Q: What does DFT-r2SCAN give for D022 WNi3 (5 GPa)?
A: The volume per atom is 11 Å^3/atom.

Q: What does DFT-PBEsol give for Hg2 Mg1 Se4 Zn1 [R3m, no. 160]?
A: The volume per atom is 26 Å^3/atom.

Q: What does DFT-PBEsol give for ZnFeP2O7 [P1] (remark: doubtful)?
A: The c-axis lattice parameter is 5.680 Å.

Task: estimate the DFT (LDA) result for Al2 As1 In1 P2 [P3m1, no. 156].
Answer: stiffness matrix element C13 41.61 GPa, stiffness matrix element C33 150.8 GPa, stiffness matrix element C44 35.62 GPa, VRH Poisson's ratio 0.276, empirical Vickers hardness estimate 6.158 GPa and polycrystalline longitudinal elastic wave velocity v_l 5.901 km s⁻¹

Q: What does DFT-PBEsol give for Au1 Ni4 [R-3m, no. 166] (2 GPa)?
A: The calculated bandgap energy is 0.0 eV.

Q: What does DFT (LDA) give for Ag1 Au4 [I4/mmm, no. 139]?
A: The ΔH_f is 0.0 eV atom⁻¹.

Task: estimate the DFT-HSE06 result for TiSTe [P3m1].
Answer: D(E) averaged from about 0.2 eV below to about 0.2 eV above E_F 0.278 states/eV per atom

Task: estimate the MACE-MPA-0+D3(BJ) (machine-learned potential) result for O8 Se3 Te1 [Ama2, no. 40].
Answer: ΔH_f -1.0 eV atom⁻¹

Task: estimate the DFT-r2SCAN result for calcium stannate [R-3, no. 148] ((0001)-plane biaxial strain: +1%).
Answer: (0001) out-of-plane strain -0.866 %

Q: What does DFT-r2SCAN give for CaMg2PdPt [Cmcm] (remark: doubtful)?
A: The D(E) averaged from about 0.2 eV below to about 0.2 eV above E_F is 0.301 states/eV per atom.

Q: What does DFT-r2SCAN give for C1 Hf3 Pb1 [Cmcm, no. 63] (remark: without LO-TO splitting)?
A: The highest Γ-point phonon frequency is 591 cm-1.

Q: What does DFT-HSE06 give for As1 Ga6 N1 P4 [P3m1, no. 156]?
A: The calculated E_g (direct) is 0.259 eV.

When unstrained CdSe (P63mc) is measured, the volume is 28.05 Å³/atom (diffraction).
Q: What does N12 give for zinc-blende cadmium selenide [F-43m, no. 216] (uniaxial [110] strain of -3%)?
A: The volume per atom is 28 Å^3/atom.

Q: What does MACE-MPA-0 (machine-learned potential) give for TaRuCo [P63/mmc]?
A: The softest optical mode frequency at q = 0 (negative if unstable) is 86.15 cm-1.

Q: What does PET-OMat-S (machine-learned potential) give for half-Heusler TaRuSb?
A: The volume per atom is 20 Å^3/atom.

Task: estimate the SevenNet-l3i5 (machine-learned potential) result for La1 O6 Ta1 Zr1 [P42nm, no. 102].
Answer: volume per atom 14 Å^3/atom